Calculated properties

Y8C3N in No. 166 was studied in PBEsol (remark: the magnetic order is undecided), where its largest local moment equals 0.04 μ_B, its J_s equals 0.06 T and its absolute value of the spin polarization at E_F equals 15 %.
BiV5O10 in P1 was studied in r2SCAN+U, where its largest local moment equals 1.40 μ_B, its J_s equals 0.45 T and its energy gain of the FM state over the most stable alternative spin configuration equals 4 meV per magnetic atom.
When NaFeO2 (R-3m) is measured, the saturation moment per atom is 1.25 μB (in a saturating field, pulsed-field magnetization to 25 T). When NaFeO2 (β, Pna21) is measured, the ordered moment is 4.2 μB (for Fe, 290 K). Within r2SCAN+U, γ-NaFeO2 is found to have a largest local moment of 3.70 μ_B, a J_s of 0.00 T and an energy gain of the FM state over the most stable alternative spin configuration of -289 meV per magnetic atom.
Within r²SCAN, Er3TlS in No. 62 (remark: 4f moments left out; the magnetic order is undecided) is found to have a largest local moment of 0.08 μ_B, a J_s of 0.07 T and an absolute value of the spin polarization at E_F of 6 %.
kullerudite (NiSe2) was studied in r²SCAN, where its largest local moment equals 1.18 μ_B, its J_s equals 0.00 T and its energy gain of the FM state over the most stable alternative spin configuration equals -142 meV per magnetic atom.
Within r²SCAN, YMnSi in Pnma is found to have a largest local moment of 3.65 μ_B, a J_s of 0.00 T, an absolute value of the spin polarization at E_F of 0.00 % and an energy gain of the FM state over the most stable alternative spin configuration of -119 meV per magnetic atom.
Within r²SCAN, HfMn in No. 227 (remark: the magnetic order is undecided) is found to have a largest local moment of 3.18 μ_B, a J_s of 0.00 T and an absolute value of the spin polarization at E_F of 2 %.
NaYIrO4 in Amm2 was studied in r²SCAN (remark: the magnetic order is undecided), where its largest local moment equals 0.53 μ_B, its J_s equals 0.03 T, its absolute value of the spin polarization at E_F equals 13 % and its energy gain of the FM state over the most stable alternative spin configuration equals -1 meV per magnetic atom.
Ti2PtGa in No. 123 was studied in r²SCAN, where its largest local moment equals 0.67 μ_B, its J_s equals 0.00 T, its absolute value of the spin polarization at E_F equals 0.00 % and its energy gain of the FM state over the most stable alternative spin configuration equals -5 meV per magnetic atom.
La2Fe2Se5 in No. 36 was studied in r²SCAN, where its largest local moment equals 3.40 μ_B, its J_s equals 0.00 T and its energy gain of the FM state over the most stable alternative spin configuration equals -21 meV per magnetic atom.
Within HSE06, NbV3O8 in No. 38 is found to have a largest local moment of 1.49 μ_B, a J_s of 0.37 T and an energy gain of the FM state over the most stable alternative spin configuration of 3 meV per magnetic atom.
Within r2SCAN+U, MgVO3 in Cmcm (remark: the magnetic order is undecided) is found to have a largest local moment of 0.72 μ_B, a J_s of 0.00 T and an energy gain of the FM state over the most stable alternative spin configuration of 0.0 meV per magnetic atom.
Within r²SCAN, Ni3Cu5 in No. 166 (remark: the magnetic order is undecided) is found to have a largest local moment of 0.82 μ_B, a J_s of 0.26 T, an absolute value of the spin polarization at E_F of 44 % and an energy gain of the FM state over the most stable alternative spin configuration of 1 meV per magnetic atom.
Within r2SCAN+rVV10, Ti4NiBi2 in No. 140 is found to have a largest local moment of 0.47 μ_B, a J_s of 0.00 T, an absolute value of the spin polarization at E_F of 0.00 % and an energy gain of the FM state over the most stable alternative spin configuration of -15 meV per magnetic atom.
Within r²SCAN, SmMnSbO in No. 129 (remark: 4f moments left out) is found to have a largest local moment of 4.02 μ_B, a J_s of 0.00 T and an energy gain of the FM state over the most stable alternative spin configuration of -346 meV per magnetic atom.
Zn2MnTa2O8 in No. 15 was studied in r²SCAN, where its largest local moment equals 4.17 μ_B, its J_s equals 0.00 T and its energy gain of the FM state over the most stable alternative spin configuration equals -9 meV per magnetic atom.